Computed values

| compound | symmetry | case | theory | CBM depth below vacuum [eV] | observed |
|---|---|---|---|---|---|
| gamma-InSe | R3m | sheet, 1 layer | HSE06@PBE | 4.13 | InSe (layered, R3m): electron affinity = 4.45 eV (few layers) |
| (10-10) wurtzite MgTe surface | - | 8.0 Å thick | PBE | 3.35 | - |
| In5PAs2Sb2 | R3m | (11-20) surface, 6.7 Å film | PBE | 4.34 | - |
| (010) Sn₂Ge₂C surface | Cm, no. 8 | 5.9 Å thick | PBE | 3.92 | - |